At the HSE06+D3 level, monoclinic Cu$_2$SnS$_3$ shows a cell parameter a of 6.576 angstrom, a unit-cell edge length b of 11.400 angstrom, a c-axis length of 6.595 angstrom and a unit-cell angle β of 109.53 degrees. In the lab, it shows a = 6.653, b = 11.537, c = 6.665 Å (single crystal, single-crystal X-ray diffraction, on the paper's own axes). According to G0W0@PBE, CaTaO$_2$N [Pmc2$_1$, no. 26] (based on the r2SCAN crystal structure) has a calculated electronic band gap of 2.75 eV. When CaTaO2N (orthorhombic perovskite, Pnma) is measured, the band gap is 2.4 eV (powder, diffuse reflectance). At the HSE level, orthorhombic LaGaO3 [Pnma] shows an atomic volume of 11.8 Å³/atom. As measured, it has a volume of 11.78 Å³/atom (diffraction). At the HSEsol level, NaV$_2$O$_4$ [C2/c, no. 15] shows a θ$_{Debye}$ of 387 K.